| formula | space group | case | method | remark | magnetic moment [μB/atom] | lab value |
|---|---|---|---|---|---|---|
| tetragonal Fe<sub>2</sub>Pt<sub>3</sub>Pd<sub>3</sub> | No. 99 | biaxially strained by -2.25% in the (001) plane, cell otherwise fixed | GGA-PBE | - | 1.07 | - |
| monoclinic Ti<sub>3</sub>VO<sub>6</sub> | No. 6 | +2% [010] uniaxial strain | GGA-PBEsol | - | 0.01 | - |
| orthorhombic Gd<sub>5</sub>Fe<sub>4</sub>Ni<sub>2</sub>In<sub>11</sub> | No. 65 | - | PBE+U | - | 1.33 | - |
| cubic Pt<sub>3</sub>Fe | No. 221 | using the Ni<sub>3</sub>Fe cell parameters | revPBE | - | 0.87 | unstrained Fe0.25Pt0.75 (alloy, Fm-3m): saturation moment per atom = 0.94 μB (4.2 K, magnetization) |
| monoclinic MgMnSeTe | No. 6 | - | GGA-PBEsol | - | 0.00 | - |
| monoclinic Ca<sub>2</sub>Ti<sub>2</sub>MnO<sub>8</sub> | No. 12 | - | GGA-PBEsol | - | 0.23 | - |
| orthorhombic Mn<sub>7</sub>Fe<sub>4</sub>CuO<sub>16</sub> | No. 21 | - | r²SCAN | - | 0.71 | - |
| trigonal VSnSe<sub>4</sub> | No. 156 | - | LDA | - | 0.18 | - |
| tetragonal FePd<sub>6</sub>Au | No. 123 | - | PW91 | - | 0.58 | - |
| MnTe | Fm-3m | - | HSE | - | 2.40 | - |
| BiMn2ScO6 | R3 | -2.4% biaxial strain in the (0001) plane | r²SCAN | - | 0.80 | - |
| tetragonal La<sub>2</sub>RuAlO<sub>6</sub> | No. 123 | - | LDA | - | 0.00 | - |
| tetragonal GdNbO<sub>4</sub> (gadolinium niobate) | No. 141 | - | HSE | - | 1.17 | - |
| rhombohedral NiPSe<sub>3</sub> (nickel phosphorus triselenide) | No. 146 | - | HSE | - | 0.00 | - |
| orthorhombic Fe<sub>2</sub>Ni<sub>2</sub>O | No. 65 | -1.5% [001] uniaxial strain | GGA-PBEsol | - | 1.48 | - |
| MnFeCoIn | F-43m | - | GGA-PBE | - | 1.36 | - |
| hexagonal MoReTe<sub>4</sub> | No. 187 | - | r²SCAN | - | 0.16 | - |
| hexagonal PdCo<sub>5</sub> | No. 187 | - | AM05 | - | 1.41 | - |
| MnFeCo2Pt2Ni2 | P4/mmm | - | r²SCAN | - | 1.54 | - |
| MoO$_6$Sr$_2$Ti | I4/m, tetragonal | - | GGA-PBE | doubtful | 0.04 | - |
| orthorhombic Fe<sub>3</sub>Pt<sub>4</sub>Ni<sub>5</sub> | No. 47 | +1.2% [001] uniaxial strain | LDA | - | 1.12 | - |
| VZrS2Se2 | P3m1 | - | PBE+D3(BJ) | - | 0.17 | - |
| ilmenite cobalt titanate | - | - | PBE+U | - | 0.60 | - |
| triclinic CuMnO<sub>2</sub> | No. 2 | biaxially strained by +2.4% in the (100) plane, cell otherwise fixed | GGA-PBEsol | - | 0.00 | - |